Simulation summary

Sr2Y2CP2 [P-6m2] by PBEsol -> density of states within about 0.2 eV of the Fermi level 0.204 states/eV per atom, shear modulus (Hill average) 21.37 GPa, Young's modulus (Hill average) 57.10 GPa, elastic constant C11 92.59 GPa, elastic constant C12 60.62 GPa, elastic constant C13 29.91 GPa
Ge5Si [P-3m1], -1% biaxial strain in the (0001) plane by LDA (remark: doubtful: the gap is so narrow that the bands may be crossed or inverted) -> computed band gap 0.1 eV
La2PdNiGa4 [Amm2], -1% uniaxial strain along [010] by revPBE -> computed band gap 0.0 eV
L12 PdPt3 by PBEsol -> bulk modulus 270 GPa
ordered Sn0.25Ge0.75O [Pm] by rev-vdW-DF2 -> mean electron mass 0.59 m_e
GaAl2P2As [Imm2] by PBE -> lattice constant a 3.948 Å, lattice constant b 11.84 Å, lattice constant c 5.580 Å, density 3.317 g/cm³, mean distance to the nearest neighbour 2.399 Å
RuNiSi2 [P21] by PBE -> energy of formation -0.6 eV/atom
Li2BiAsCl12 [P-1] by PBE (remark: without LO-TO splitting) -> top optical phonon 307 cm-1
Ho6Co2Sn [Immm] by PBE -> volume 25 Å³/atom
10H-SiC [P3m1], -3.6% uniaxial strain along [0001] by PBEsol -> lattice constant a 3.097 Å, lattice constant c 24.32 Å, density 3.296 g/cm³, mean distance to the nearest neighbour 1.852 Å, shortest distance from C to its first shell of neighbours 1.850 Å, longest distance from C to its first shell of neighbours 1.882 Å; vs experimental value: unstrained SiC (10H, P3m1): a = 3.08, c = 25.18 Å; unstrained SiC (moissanite (hexagonal), P63mc): density 3.2 g/cm³
InGa3N4 [Cm], -3% biaxial strain in the (100) plane by PBEsol -> longest distance from Ga to its first shell of neighbours 2.003 Å, strain normal to the (100) plane 1.723 %
Sb2SeTe2, sheet, +0.5% biaxial strain in its plane by HSE06@PBE -> computed band gap 1.0 eV
CsYZr2O6 [P4/mmm] by PET-OMat-S (machine-learned potential) -> lowest optical phonon at the zone centre (negative if imaginary) -161.0 cm⁻¹
CaMnSO2 [P4/mmm], at 2 GPa by LDA -> change in volume -1.398 %
Ge3Si3N8 [Imm2], +3% biaxial strain in the (001) plane by r²SCAN -> mean electron mass 0.37 m_e
2H-Ag, -1.2% biaxial strain in the (0001) plane by r²SCAN -> density of states within about 0.2 eV of the Fermi level 0.270 states/eV per atom, mean Fermi velocity 14.15 10⁵ m/s, mean in-plane stress, positive in tension -2.309 GPa
HfZrTi2O8 [Pmm2], +1.2% uniaxial strain along [001] by PBEsol -> longest distance from O to its first shell of neighbours 2.191 Å, mean transverse strain -0.372 %
Co3Ir2Si10 [R-3m], -0.8% biaxial strain in the (010) plane by PBEsol -> density of states within about 0.4 eV of the Fermi level 0.334 states/eV per atom, energy relative to the unstrained cell 1.488 meV/atom, mean in-plane stress, positive in tension -2.203 GPa
KLaTiO4 [P4/nmm], +0.8% biaxial strain in the (001) plane by HSE06 -> computed band gap 4.1 eV; vs experimental value: unstrained KLaTiO4 (P4/nmm): band gap 4.09 eV (powder)
Ni2In3 [P-3m1], +0.5% biaxial strain in the (11-20) plane by PBEsol -> volume 17 Å³/atom; vs experimental value: unstrained Ni2In3 (P-3m1): volume 17.65 Å³/atom (diffraction)
HfNb4N5 [I4/mmm], +0.75% uniaxial strain along [001] by PBE -> lattice constant a 3.120 Å, lattice constant c 22.78 Å, density 9.290 g/cm³, mean distance to the nearest neighbour 2.211 Å, shortest distance from Nb to its first shell of neighbours 2.221 Å, longest distance from Nb to its first shell of neighbours 2.446 Å
Al2NP [P-6m2] by LDA -> lowest optical phonon at the zone centre (negative if imaginary) -315.7 cm⁻¹
Sr2TiN2I2 [I4/mmm], at 10 GPa by LDA (VWN) (remark: doubtful: the gap is so narrow that the bands may be inverted) -> hole mass (harmonic mean over directions) 1.116 m_e
Bi2WTe6 [R-3], at 1.5 GPa by PBE -> density of states within about 0.2 eV of the Fermi level 0.549 states/eV per atom
Sn3SO6 [Cmcm], at 2 GPa by SevenNet-0 (machine-learned potential) -> volume 17 Å³/atom
YSc2AlN4 [Cccm] by PBEsol (remark: doubtful) -> mean electron mass 0.20 m_e
ordered Sn0.5Ge0.25Si0.25 [Pmm2] by PET-OMat-S (machine-learned potential) (remark: without LO-TO splitting) -> top optical phonon 325 cm-1
GaAlPSb [Pmm2] by PET-MAD-S 1.6 (machine-learned potential) (remark: without LO-TO splitting) -> top optical phonon 392 cm-1
Cs2Cu2TiSe4 [P42/mcm], at 0.5 GPa by PBEsol (remark: doubtful) -> hole mass (harmonic mean over directions) 1.375 m_e
InGaSe2 [P-6m2] by PBE+D3(BJ) -> mean electron mass 0.08 m_e
Ti2TaPd3Si3 [Amm2], +1.5% shear strain between [010] and [100] by MACE-MPA-0 (machine-learned potential) -> energy relative to the unstrained cell 1.224 meV/atom, shear stress 1.752 GPa
SiO2 [C2] by PBEsol -> mean electron mass 0.59 m_e; vs experimental value: SiO2 (amorphous): electron mass 0.5 m_e (film, tunnelling effective mass, thermally grown thin oxide, Fowler-Nordheim tunnelling)